{"formula": "intermetallic NbPtIn", "sg": "P-62m, hexagonal", "xc": "r2SCAN", "cell volume per atom [Å^3/atom]": 18}
{"formula": "disodium sulfide", "sg": "P42/mmc, tetragonal", "experimental value": "Na2S (Fm-3m): volume 23.39 Å³/atom (diffraction)", "xc": "r2SCAN", "cell volume per atom [Å^3/atom]": 23}
{"formula": "silicon diarsenide", "sg": "P-3, trigonal", "experimental value": "SiAs2 (Pa-3): volume 18.21 Å³/atom (diffraction)", "xc": "r2SCAN+rVV10", "cell volume per atom [Å^3/atom]": 22}
{"formula": "Na2BeSiO4", "sg": "I-4, tetragonal", "experimental value": "Na2BeSiO4 (Pca21): volume 10.51 Å³/atom (diffraction)", "xc": "r2SCANh", "cell volume per atom [Å^3/atom]": 10}
{"formula": "Ta4ReRu3", "sg": "Im-3m", "xc": "PBE", "cell volume per atom [Å^3/atom]": 16}
{"formula": "K2MoCl6", "sg": "I4/m", "experimental value": "K2MoCl6 (Fm-3m): volume 26.55 Å³/atom (diffraction)", "xc": "r2SCAN+U+rVV10", "cell volume per atom [Å^3/atom]": 26}
{"formula": "potassium vanadium chloride KVCl3", "sg": "P63/mmc, hexagonal", "xc": "r2SCAN+rVV10", "cell volume per atom [Å^3/atom]": 24}
{"formula": "vanadium(III) oxyfluoride", "sg": "Cm, monoclinic", "xc": "r2SCAN+rVV10", "cell volume per atom [Å^3/atom]": 11}
{"formula": "YCu6O8Cl", "sg": "Fm-3m, cubic", "xc": "r2SCAN", "cell volume per atom [Å^3/atom]": 12}
{"formula": "intermetallic RuBe2", "sg": "P-62m, hexagonal", "case": "spin-unpolarized", "xc": "r2SCAN", "cell volume per atom [Å^3/atom]": 10}
{"formula": "uranium ruthenium boride URuB4", "sg": "Cmmm, orthorhombic", "xc": "r2SCAN", "cell volume per atom [Å^3/atom]": 10}
{"formula": "BaMg(BO3)F", "sg": "P-6c2, hexagonal", "xc": "HSE06", "cell volume per atom [Å^3/atom]": 14}
{"formula": "strontium lanthanum gallate", "sg": "I4mm, tetragonal", "xc": "r2SCAN+rVV10", "cell volume per atom [Å^3/atom]": 13}
{"formula": "thallium tantalum sulfide Tl3TaS4", "sg": "I-43m, cubic", "experimental value": "volume 28.20 Å³/atom (diffraction)", "xc": "r2SCAN+rVV10", "cell volume per atom [Å^3/atom]": 28}
{"formula": "Ca3PrPd2Zn2", "sg": "P4/mmm", "xc": "r2SCAN", "cell volume per atom [Å^3/atom]": 23}
{"formula": "lithium neodymium tungsten oxide LiNd2WO6", "sg": "P21/c, monoclinic", "xc": "PBE", "cell volume per atom [Å^3/atom]": 13}
{"formula": "TlNiCl3", "sg": "Pm-3m", "xc": "r2SCAN+U+rVV10", "cell volume per atom [Å^3/atom]": 22}
{"formula": "Y2NiReO6", "sg": "P21/c", "xc": "r2SCAN", "cell volume per atom [Å^3/atom]": 12}
{"formula": "K2PbNi2(CN)4", "sg": "I4/mmm", "xc": "r2SCAN", "cell volume per atom [Å^3/atom]": 18}
{"formula": "UTa4C2N3", "sg": "R-3m, rhombohedral", "xc": "r2SCAN", "cell volume per atom [Å^3/atom]": 12}
{"formula": "cesium silver fluoride Cs4AgF5", "sg": "I4, tetragonal", "xc": "r2SCAN", "cell volume per atom [Å^3/atom]": 24}
{"formula": "intermetallic Ti2Pt3", "sg": "I41/a, tetragonal", "xc": "PBE", "cell volume per atom [Å^3/atom]": 16}
{"formula": "LiZn2BO4", "sg": "I-4, tetragonal", "xc": "r2SCAN", "cell volume per atom [Å^3/atom]": 9}
{"formula": "Bi2Ge7Te10", "sg": "R3m, rhombohedral", "xc": "r2SCAN+rVV10", "cell volume per atom [Å^3/atom]": 29}
{"formula": "intermetallic Sc3Ni2CuGa3", "sg": "P-62m, hexagonal", "case": "spin-unpolarized", "xc": "r2SCAN", "cell volume per atom [Å^3/atom]": 16}
{"formula": "sodium manganese fluoride NaMnF4", "sg": "P21/c, monoclinic", "experimental value": "volume 12.78 Å³/atom (diffraction)", "xc": "r2SCAN+rVV10", "cell volume per atom [Å^3/atom]": 12}
{"formula": "intermetallic TaFe4Al8", "sg": "I4/mmm, tetragonal", "xc": "r2SCAN", "cell volume per atom [Å^3/atom]": 14}
{"formula": "Mg3B2N4", "sg": "P42/mcm, tetragonal", "xc": "r2SCAN", "cell volume per atom [Å^3/atom]": 15}
{"formula": "Ba2SrSi3O9", "sg": "P-1, triclinic", "xc": "r2SCAN", "cell volume per atom [Å^3/atom]": 15}
{"formula": "barium manganese tin oxide Ba4Mn3SnO12", "sg": "R-3m, rhombohedral", "xc": "r2SCAN+U", "cell volume per atom [Å^3/atom]": 13}
{"formula": "KIr2Sb2", "sg": "I4/mmm", "xc": "r2SCAN", "cell volume per atom [Å^3/atom]": 25}
{"formula": "iron vanadium oxide FeV2O6", "sg": "C2/m, monoclinic", "xc": "r2SCAN+U", "cell volume per atom [Å^3/atom]": 11}